{"compound": "Mg4HgPbSe4Te2", "space_group": "Cm", "system": "+3% biaxial strain in the (010) plane, other dimensions held", "method": "HSE", "calculated band gap [eV]": 1.60}
{"compound": "tetragonal CHN", "system": "at 2 GPa", "method": "PBEsol+D3(BJ)", "calculated band gap [eV]": 6.55}
{"compound": "ordered Ba0.5Sr0.5SeO4", "space_group": "P-3m1", "method": "DD-r2SCANH", "calculated band gap [eV]": 8.27}
{"compound": "ordered Mg0.25Cd0.75O", "space_group": "Pmmm", "system": "-1.5% biaxial strain in the (001) plane", "method": "AM05", "calculated band gap [eV]": 0.00}
{"compound": "Nb6Pt7", "space_group": "R-3m", "method": "r²SCAN", "calculated band gap [eV]": 0.00}
{"compound": "C22H14", "space_group": "P-1", "method": "HISS", "calculated band gap [eV]": 1.33, "experiment": "optical gap 1.78 eV (10 K, reflectance and transmission)"}
{"compound": "Ag2SnS2Te", "space_group": "Cmc21", "system": "+1.5% uniaxial strain along [100]", "method": "AM05", "remark": "doubtful: the gap is so narrow that the bands may be crossed or inverted", "calculated band gap [eV]": 0.06}
{"compound": "Ag4Co3IrTe8", "space_group": "R-3m", "system": "-3% biaxial strain in the (0001) plane, other dimensions held", "method": "PBEsol+DMFT", "calculated band gap [eV]": 0.00}
{"compound": "Hf3SiO8", "space_group": "I-42m", "method": "HSE", "calculated band gap [eV]": 6.30}
{"compound": "ZrMoWO8", "space_group": "Cm", "system": "-0.75% uniaxial strain along [010]", "method": "GLLB-SC", "calculated band gap [eV]": 5.05}
{"compound": "Mg3Hg4STe6", "space_group": "R3m", "method": "HSE", "calculated band gap [eV]": 0.88}
{"compound": "PbO2", "space_group": "I41/amd", "system": "+3% biaxial strain in the (100) plane, other dimensions held", "method": "GGA-PBEsol", "calculated band gap [eV]": 0.00, "experiment": "unstrained PbO2 (β, P42/mnm): optical gap 1.7 eV"}